DFT results

Al2GeS (space group #122), at 4 GPa by DFT-PBEsol => conduction-band effective mass 0.28 m₀
Au3VSSe3 (space group #160) by PBEsol+DMFT => largest long-lived d-shell local moment in the paramagnetic state 0.130 Bohr magnetons, max. d-shell μ_inst 1.781 Bohr magnetons
CsTlCl3 (space group Pm-3m) by optB86b-vdW => mean atomic volume 33 Å³/atom
Ru3Pd3Al5Ga (space group #35) by PET-OMAD-S (machine-learned potential) => ΔE_f -0.8 eV/atom
C4H6N4O4 (space group #148) by r2SCAN+D3(BJ) => calculated bandgap energy 3.3 eV
Ga3BP4 (space group #121) by DFT-r2SCAN => conduction-band effective mass 0.32 m₀
BaMg2Ge2 (space group #139) by DFT-r2SCAN => calculated bandgap energy 0.0 eV
MoPd4 (space group #87) by DFT-PBEsol => mean atomic volume 14 Å³/atom
MnIn2AlO6 (space group #146) by AM05 => density of electronic states g(E) within roughly 0.2 eV on either side of the Fermi level 0.379 states/eV per atom, spin polarization near E_F 100 %, maximum site-projected spin moment 3.572 Bohr magnetons
Mg2Ni (space group #225) by CHGNet 0.3.0 (machine-learned potential) => bulk elastic modulus 49 GPa
MnFe2Si (space group #225), -1.5% biaxial strain parallel to (001) by DFT-PBEsol => mean atomic volume 11 Å³/atom; vs observed: unstrained MnFe2Si (Fm-3m): volume 10.92 Å³/atom (diffraction)
Co6BSn2 (space group #189), constrained to the Co6BGe2 lattice by MVS => density of electronic states g(E) within roughly 0.2 eV on either side of the Fermi level 0.950 states/eV per atom, spin polarization near E_F -73.69 %, maximum site-projected spin moment 1.286 Bohr magnetons
NbW3Ni4Ge4 (space group Pm), -0.75% biaxial strain in the (001) plane by DFT-PBEsol => mean atomic volume 13 Å³/atom
Tl2VI5Br (space group #107) by DFT-PBEsol => maximum site-projected spin moment 1.230 Bohr magnetons
Mo6InSi (space group P4/mmm) by BLYP => density of electronic states g(E) within roughly 0.2 eV on either side of the Fermi level 0.898 states/eV per atom
Cu3Se2 (space group #155), +2.4% biaxial strain parallel to (0001) by DFT (LDA) => calculated bandgap energy 0.0 eV
cesium cyanide (space group #59) by DFT-HSE06 => calculated lowest direct bandgap 6.827 eV, G_VRH 2.90 GPa, VRH Young's modulus 8.04 GPa, isotropic Poisson ratio (VRH) 0.385, longitudinal wave velocity of the polycrystalline aggregate 2.376 km/s, polycrystalline shear wave velocity 1.027 km/s
GaBAs2 (space group #160), constrained to the InBAs2 lattice by SCAN (remark: doubtful: the gap is so narrow that the bands may be crossed or inverted) => calculated lowest direct bandgap 0.144 eV
Mo2WVSe5Te3 (space group #6), at 1.5 GPa by r2SCAN+D3(BJ) (remark: doubtful: the average over energy may be far from the value at the Fermi level itself, and can even change the other way) => density of electronic states g(E) within roughly 0.4 eV on either side of the Fermi level 0.380 states/eV per atom
In3Al4P4As3 (space group #160) by DFT-r2SCAN => calculated lowest direct bandgap 1.227 eV
CdIn5Zn2 (space group #139) by DFT-PBEsol (remark: doubtful) => density of electronic states g(E) within roughly 0.2 eV on either side of the Fermi level 0.451 states/eV per atom
cesium hexafluorostannate (space group #225) by DFT (LDA) => bulk elastic modulus 23 GPa
NiRuF6 (space group #149), uniaxial strain ε = -3% along [1-100] by DFT-r2SCAN => mean atomic volume 11 Å³/atom
Sc3AlN4 (space group #12) by DFT-PBEsol => ΔE vs. P21/m order 13.27 meV/atom
AgPS (space group Pnma) by DFT-HSE06 => distance from phosphorus to the furthest atom in its first coordination sphere 2.442 Å
diiron boride (space group #140) by PBEsol+SOC => total magnetic moment per atom 1.1 μ_B/atom; vs observed: saturation moment per atom 1.27 μB (extrapolated to 0 K)
BeMg2Te3 (space group #36) by DFT-PBEsol (remark: doubtful) => conduction-band effective mass 0.22 m₀
Co5Ge (space group #164) by DFT-HSE06 => ΔE_f -0.2 eV/atom
Ti2WP2 (space group P4/mbm) by DFT-PBEsol (remark: without LO-TO splitting) => top zone-centre optical mode 409 cm^-1
La6GaPb2 (space group #38) by DFT-r2SCAN => density of electronic states g(E) within roughly 0.2 eV on either side of the Fermi level 0.962 states/eV per atom
LuBiAl2O6 (space group P4/mmm) by WC => calculated bandgap energy 2.9 eV
Mg3Y4Ga (space group #123) by AM05 => density of electronic states g(E) within roughly 0.2 eV on either side of the Fermi level 1.008 states/eV per atom